Calculated properties

When perovskite-structured LaGaO₃ (stress-free, space group Pnma, pseudocubic axes a ≤ b ≤ c) is calculated with r2SCAN+rVV10, the a-axis length is 3.883 Å, the lattice constant b is 3.891 Å, the length of lattice vector c is 3.891 Å and the volume per f.u. is 58.80 Å^3.
When wurtzite Ga₀.₇₅Sc₀.₂₅N doped with 4.17% Gd on the cation sites (stress-free, one quasi-random Ga34Sc12Gd2N48 cell) is calculated with LDA (remark: not checked against measurements), the cell length a is 3.268 Å and the unit-cell dimension along the c axis is 5.159 Å.
We ran r2SCAN+rVV10 on GaN in the NaCl (B1) structure containing 4.17% scandium on the metal sites (stress-free, one quasi-random Ga46Sc2N48 cell) and found that its cell length a is 4.223 Å.
We ran r2SCAN+rVV10 on carbon (C) (P6₃/mmc) (graphitic structure) and found that its cell length a is 2.455 Å and its length of lattice vector c is 6.667 Å.
We ran r²SCAN on AuCu3-type YTl3 (Pm-3m) and found that its cell length a is 4.733 Å. In the lab, it shows a = 4.685 Å (diffraction).
We ran GGA-PBEsol on layered hexagonal AlN alloyed with Gd (8.33% of the cation sublattice), flat layers imposed (stress-free, one quasi-random Al44Gd4N48 cell) (remark: not checked against measurements) and found that its cell length a is 3.364 Å and its unit-cell dimension along the c axis is 4.260 Å.
We ran LDA on perovskite-structured SrSnO₃ ((001) film at -1% biaxial strain, space group P21/m, pseudocubic axes a ≤ b) (remark: not checked against measurements) and found that its a-axis length is 3.966 Å, its lattice constant b is 3.966 Å, its length of lattice vector c is 4.041 Å, its volume per f.u. is 63.56 Å^3, its average cation–anion–cation bond angle between linked octahedra is 155.5 deg and its largest absolute difference between a cell angle and 90° is 0.2 deg.
When the polar Pca2₁ phase of Hf₀.₅Zr₀.₅O₂ with 12.5 cat.% Ce ((001) film at +2% biaxial strain, one quasi-random Hf14Zr14Ce4O64 cell) is calculated with r2SCAN+rVV10 (remark: not checked against measurements), the cell length a is 5.394 Å, the b is 5.195 Å and the unit-cell dimension along the c axis is 5.061 Å.
When CaF2 (Fm-3m) (fluorite-type structure) is calculated with RPBE, the cell length a is 5.608 Å. As measured, it has a = 5.46 Å (fluorite, 298 K).
When rock salt AlN with Ca on 12.5% of the cation sites and Hf on 12.5% of the cation sites (stress-free, one quasi-random Al36Ca6Hf6N48 cell) is calculated with r2SCAN+rVV10 (remark: not checked against measurements), the cell length a is 4.239 Å.
When zinc blende Al0.83Sc0.17N with Y on 4.17% of the cation sites (stress-free, one quasi-random Al38Sc8Y2N48 cell) is calculated with GGA-PBEsol (remark: not checked against measurements), the cell length a is 4.490 Å.
When layered hexagonal GaN alloyed with Sc (25% of the cation sublattice), flat layers imposed (clamped to the wurtzite phase's (0001) plane at 0% biaxial strain, one quasi-random Ga36Sc12N48 cell) is calculated with r²SCAN (remark: not checked against measurements), the cell length a is 3.273 Å and the unit-cell dimension along the c axis is 4.939 Å.